Calculated properties

crystal; space group; functional; remark; result; measured
Al2Pd3Zn; P4/mmm; HSE06 hybrid DFT; -; volume per atom 14.2 A^3/atom; -
SiSe2; No. 9; DFT (PBEsol); -; mean Se-site bond distance (CN = 2) 2.300 Å; -
Cd2GeSe4; No. 82; SCAN; doubtful: it includes the strain energy of another functional's geometry; formation enthalpy -0.51 eV/atom; -
Ge7Sn; No. 8; HSE06 hybrid DFT; -; computed band gap 0.00 eV; Ge7Sn (alloy, Fd-3m): band gap = 0.49 eV (film, 4 K, photoluminescence peak)